trigonal MgTe₃Zn₂ (P3m1) (+1.6% biaxial strain in (11-20), no Poisson relaxation) was studied in HSE06@PBE, where its calculated minimum direct band gap equals 1.929 eV. Within DFT (PBEsol), trigonal Si₂Ti₂Y (P-3m1) is found to have a total magnetic moment per atom of 0.33 μB/atom. monoclinic HfO₈Si₃ (P2) was studied in DFT (PBE), where its calculated energy gap equals 4.70 eV. Within DFT (PBE), trigonal ordered CuIn₀.₅Al₀.₅O₂ (P-3m1) (at a pressure of 4.5 GPa) is found to have an atomic volume of 11.8 Å³ per atom. Within DFT (r2SCAN), tetragonal BInP₂ (P-4m2) (under biaxial strain of +3% in the (001) plane) is found to have an atomic volume of 18.5 Å³ per atom. Within HSE06@PBE, InAlS3 (P63/mmc) (-0.5% uniaxial strain along [11-20]) is found to have a calculated minimum direct band gap of 2.223 eV. Within HSE06@PBE, Al2Se3 (P-3m1) (+0.8% uniaxial strain along [1-100]) is found to have a calculated energy gap of 0.97 eV. Experiment gives unstrained Al2Se3 (defect wurtzite, P63mc) a band gap of 3.1 eV (300 K). Within PET-OMat-S (machine-learned potential), Co3InSnS2 (R-3m) is found to have an atomic volume of 15.7 Å³ per atom. trigonal Mo₂Nb (P-3m1) (+3.6% biaxial strain in (0001), no Poisson relaxation) was studied in PBEsol+SOC, where its density of electronic states g(E) within roughly 0.2 eV on either side of the Fermi level equals 0.584 states/eV per atom and its Fermi velocity averaged over the Fermi surface equals 6.765 10⁵ m/s. Within DFT (PBE), monoclinic GeO₆Si₂ (C2) (under biaxial strain of -1% in the (001) plane) is found to have an atomic volume of 13.4 Å³ per atom. Within MACE-MPA-0 (machine-learned potential), orthorhombic MnNbP (Pnma) (under uniaxial strain of -2% in the [010] direction) is found to have an atomic volume of 13.1 Å³ per atom. hexagonal C₃GeSi₂ (P6₃mc) (under biaxial strain of -1.6% in the (11-20) plane) was studied in LDA+SOC, where its calculated energy gap equals 1.67 eV. rhombohedral Bi₂SnTe₄ (R-3m) was studied in rev-vdW-DF2, where its electron effective mass equals 0.11 m_0. CdZn2Te3 (P3m1) (+1% uniaxial strain along [1-100]) was studied in DFT (PBE), where its electron effective mass equals 0.07 m_0. trigonal N₂RuW (P3m1) was studied in PET-OMat-S (machine-learned potential), where its atomic volume equals 11.5 Å³ per atom. Within DFT (PBEsol), Sc2Si2O7 (P21/m) (on the lattice of Y2Si2O7) (remark: without LO-TO splitting) is found to have a highest Γ-point phonon frequency of 965 cm-1. HgZnSe2 (P3m1) (+1.6% biaxial strain in the (10-10) plane, other dimensions held) was studied in DFT (r2SCAN), where its mean NN distance equals 2.537 angstrom, its minimum distance from Se to its nearest neighbors equals 2.476 angstrom and its longest Se bond length in the first coordination shell equals 2.678 angstrom. trigonal ordered Ge₀.₂₅Si₀.₇₅O₂ (P312) was studied in DFT (r2SCAN) (remark: doubtful), where its mh* (harmonic average over directions) equals 2.119 m_0. orthorhombic ordered Hf₀.₅Zr₀.₅MoN₂ (Pmm2) (under biaxial strain of +1% in the (001) plane) was studied in SevenNet-0 (machine-learned potential), where its atomic volume equals 11.2 Å³ per atom. Within SevenNet-l3i5 (machine-learned potential), tetragonal AlO₆Sr₂Ta (P4/mmm) (under biaxial strain of +0.5% in the (001) plane) is found to have an atomic volume of 12.5 Å³ per atom. Within rev-vdW-DF2, orthorhombic B₃GaN₃Sb (Pmm2) (at a pressure of 2 GPa) is found to have a density of electronic states g(E) within roughly 0.2 eV on either side of the Fermi level of 0.114 states/eV per atom. tetragonal ordered CdSe₀.₅Te₀.₅ (P4/mmm) (at the lattice parameters of Sn₂SeTe) was studied in DFT (r2SCAN), where its mean NN distance equals 3.102 angstrom and its mean distance between the cadmium site and the 6 closest atoms equals 3.104 angstrom. Within DFT (PBE), orthorhombic AlAuO₆Ti₂ (Pmm2) (at a pressure of 5 GPa) is found to have a calculated energy gap of 1.08 eV. Within DFT (r2SCAN), θ-Ni2Si (P63/mmc) is found to have an atomic volume of 10.7 Å³ per atom. Measurements on it find a volume of 10.51 Å³/atom (diffraction). WMo3Te8 (Pm) (at 4 GPa) was studied in PBE+D3(BJ), where its longest W bond length in the first coordination shell equals 2.839 angstrom and its dilatation ΔV/V equals -5.999 %. Within DFT (PBE), monoclinic Al₂BN₄Y (Pm) is found to have a calculated energy gap of 1.92 eV. Within DFT (PBEsol), MgCdS2 (R3m) (+2% biaxial strain in the (0001) plane, other dimensions held) is found to have a lowest zone-center optical phonon frequency (negative if imaginary) of 63.78 cm-1. tetragonal GeHfO₈Zr₂ (P-4m2) was studied in DFT (PBEsol), where its calculated minimum direct band gap equals 1.109 eV. Within DFT (PBEsol), 8H-SiC (P63mc) (+3% biaxial strain in the (10-10) plane, other dimensions held) is found to have an electron effective mass of 0.38 m_0. In the lab, unstrained SiC (phase not stated) shows an electron mass of 0.6 m_e (mean value). Within DFT (PBEsol), Sn2C3Si3 (P3m1) (at 2 GPa) is found to have an atomic volume of 15.1 Å³ per atom. tetragonal ordered Hf₀.₅Zr₀.₅O₂ (P-4m2) (+2.4% biaxial strain in (001), no Poisson relaxation) was studied in WC, where its calculated minimum direct band gap equals 3.907 eV. Within DFT (PBE), NiAs-type CrTe (P63/mmc) (-1% biaxial strain in the (0001) plane) (remark: not the ground state) is found to have a relative change in the (0001) interplanar spacing of 1.337 %.